Calculations on zinc-blende GaAs [F-43m] (at 1 GPa) with DFT (PBE) yield a calculated minimum vertical band gap of 0.265 eV. Experiment gives GaAs (F-43m) at ambient pressure a band gap of 1.42 eV (300 K, bulk).
With LAK, we obtain for HfSiC2 [P3m1] a calculated minimum vertical band gap of 1.902 eV.
With DFT (PBEsol), we obtain for Sr2NH [#166] a calculated minimum vertical band gap of 1.783 eV.
With DFT (PBEsol), we obtain for CdTe (+1.5% (001) biaxial strain) a calculated minimum vertical band gap of 0.542 eV. In experiments on unstrained CdTe (F-43m), the band gap is 1.5 eV (bulk).
Calculations on cadmoselite (CdSe) (4 GPa) with HSE06@PBE yield a calculated minimum vertical band gap of 1.602 eV. As measured, CdSe (P63mc) has a band gap of 1.75 eV (n-type).
Calculations on alpha-rhombohedral B with PW91 yield a calculated minimum vertical band gap of 1.783 eV. Experimentally, B (amorphous) has a smallest direct gap of 1.38 eV (film, from spectral dependence of imaginary permittivity, optical constants).
Calculations on TiSiC2 [#115] with B3LYP yield a calculated minimum vertical band gap of 1.985 eV.
Calculations on brucite-type H2CdO2 (+2% biaxial (0001) strain at constant perpendicular cell length) with r2SCAN+D3(BJ) yield a calculated minimum vertical band gap of 2.497 eV.
With HSE06@PBE, we obtain for rock-salt SrTe [#225] a calculated minimum vertical band gap of 3.237 eV. When it is measured, the smallest direct gap is 3.6 eV (optical spectroscopy).
With HSE06@PBE, we obtain for ZnSiN2 [#160] (+1.5% biaxial (0001) strain at constant perpendicular cell length) a calculated minimum vertical band gap of 2.001 eV.
Calculations on rhombohedral Al4C3 (12 GPa) with r2SCAN meta-GGA yield a calculated minimum vertical band gap of 2.366 eV.
With GW (G0W0@PBE), we obtain for rock-salt NaBr (6 GPa) a calculated minimum vertical band gap of 7.230 eV. Experimentally, NaBr (rock-salt, Fm-3m) at ambient pressure has a band gap of 7.5 eV (approximate).
With r2SCAN meta-GGA, we obtain for dolomite CaMgC2O6 [R-3] a calculated minimum vertical band gap of 6.132 eV.
Calculations on LiScS2 [R-3m] with HSE06 hybrid DFT yield a calculated minimum vertical band gap of 3.666 eV.
With DFT (PBEsol), we obtain for perovskite KMgF3 (+2.4% biaxial (001) strain at constant perpendicular cell length) a calculated minimum vertical band gap of 7.087 eV.
Calculations on rhombohedral GeTe (-2% (0001) biaxial strain) with GW (G0W0@PBE) (remark: doubtful: the gap is so narrow that the bands may be crossed or inverted) yield a calculated minimum vertical band gap of 0.440 eV.
With HSE06+D3(BJ), we obtain for Au2S [Pn-3m] (at 1 GPa) a calculated minimum vertical band gap of 2.876 eV.
Calculations on B3 BeSe (uniaxially strained by -1.2% along [110]) with DFT (PBEsol) yield a calculated minimum vertical band gap of 4.248 eV. In the lab, unstrained BeSe (zincblende, F-43m) shows a smallest direct gap of 5.5 eV (direct gap at zone centre).
With PBEsol+D3(BJ), we obtain for tetragonal SiS2 [#122] (using the GeS2 cell parameters) a calculated minimum vertical band gap of 3.121 eV.
Calculations on NaLi2Sb [Fm-3m] with PBE0@PBE yield a calculated minimum vertical band gap of 3.002 eV.
Calculations on ZnSe (+1% (111) biaxial strain) with DFT (PBE) yield a calculated minimum vertical band gap of 1.032 eV. Experiment gives unstrained ZnSe (F-43m) a band gap of 2.6 eV (0 K).
With DFT (PBEsol), we obtain for B1 SrO (+1% biaxial (111) strain at constant perpendicular cell length) a calculated minimum vertical band gap of 3.255 eV. In experiments on unstrained SrO (NaCl structure, Fm-3m), the smallest direct gap is 5.79 eV (2 K, at X).
With PBE0, we obtain for cubic perovskite CsCdCl3 a calculated minimum vertical band gap of 4.074 eV. In experiments on CsCdCl3 (P63/mmc), the optical gap is 4.75 eV (optical absorption).
Calculations on Mg3ZnO4 [#221] with GW (G0W0@PBE) yield a calculated minimum vertical band gap of 5.497 eV.
With HSE03, we obtain for BeWO4 [F-43m] a calculated minimum vertical band gap of 6.075 eV.
With GLLB-SC, we obtain for MgZnO2 [P-6m2] a calculated minimum vertical band gap of 3.785 eV. Experiment gives MgZnO2 (alloy, P63mc) a band gap of 4.5 eV (film).
With PBE0, we obtain for MgZn2O3 [P3m1] (+0.5% uniaxial strain along [0001]) a calculated minimum vertical band gap of 3.679 eV. In the lab, MgZn2O3 (alloy, P63mc) shows a band gap of 3.99 eV (film, optical transmission).
Calculations on BAlP2 [#115] with HSE06@PBE yield a calculated minimum vertical band gap of 1.488 eV.
With DFT (PBE), we obtain for cubic BAs [F-43m] (at 3 GPa) a calculated minimum vertical band gap of 3.273 eV. Measurements on BAs (zinc blende, F-43m) at ambient pressure find a smallest direct gap of 4.12 eV (300 K, spectroscopic ellipsometry).
With r2SCAN meta-GGA, we obtain for γ-CuBr [#216] (1.5 GPa) a calculated minimum vertical band gap of 0.907 eV. Experimentally, CuBr (zinc blende, F-43m) at ambient pressure has a band gap of 2.91 eV (300 K).
With GW (G0W0@PBE), we obtain for cristobalite-type BAsO4 [#82] (9 GPa) a calculated minimum vertical band gap of 8.072 eV.
Calculations on pyrite-type RuS2 [#205] with HSE06 hybrid DFT yield a calculated minimum vertical band gap of 1.954 eV. In experiments on it, the smallest direct gap is 1.85 eV.